Computed values

We ran DFT (PBE) on Cu3Au-type Pt3In and found that its DOS near EF (about ±0.2 eV) is 0.754 states/eV per atom and its average Fermi velocity is 3.971 10⁵ m/s.
When Sb1 Te4 V1 in P-6m2, #187 is calculated with PBE+D3(BJ), the magnetization M is 0.2 Bohr magnetons per atom.
When Al1 B1 Ga4 N6 in Cm, #8 is calculated with WC (remark: doubtful: it includes the strain energy of another functional's geometry), the formation energy per atom is -0.6 eV per atom.
We ran r2SCAN meta-GGA on Al1 Ga6 Sb7 in Imm2, #44 (ε_biax = +1% in the (001) plane, all other strains zero) and found that its avg. NN distance rNN is 2.674 angstrom, its shortest bond length from Sb to its first coordination sphere is 2.672 angstrom and its longest Sb–X distance (X = first-shell neighbor) is 2.692 angstrom.
When cadmium(II) telluride (uniaxial [111] strain of -1%) is calculated with DFT (PBEsol), the total energy per atom referenced to zero strain is 0.606 meV per atom and the axial stress under uniaxial loading (tensile positive) is -0.501 GPa.
We ran DFT (PBE) on a free-standing 2D crystal of gallium monosulfide (both in-plane lattice constants changed by +2.4%) and found that its IP is 6.1 eV.
Experimentally, Zr5Sn3 (P63/mcm) has a formation enthalpy of -569.6 kJ/mol (direct synthesis calorimetry). We ran BLYP on Zr5Sn3 in P63/mcm and found that its formation energy per atom is -0.4 eV per atom.
We ran r2SCAN meta-GGA on ordered Sn0.3125Ge0.0625Si0.625 in P2, #3 and found that its cell volume per atom is 24 Å³ per atom.
When Ca2NiWO6 in P21/c is calculated with PBE+U, the formation energy per atom is -2.6 eV per atom.
We ran MACE-MPA-0 (machine-learned potential) on Al1 As3 In2 in Cm, #8 (atomic ordering with Imm2 symmetry) and found that its cell volume per atom is 27 Å³ per atom.
Experimentally, unstrained O3 Pb1 Rb2 (Cmc21) has a volume of 20.34 Å³/atom (diffraction). We ran SevenNet-0 (machine-learned potential) on O3 Pb1 Rb2 in Cmcm, #63 (uniaxial [100] strain of +0.8%) and found that its cell volume per atom is 22 Å³ per atom.
In the lab, AlSb (F-43m) shows a smallest direct gap of 2.15 eV. When wurtzite AlSb in P63mc is calculated with GW (G0W0@PBE), the calculated minimum direct band gap is 1.523 eV.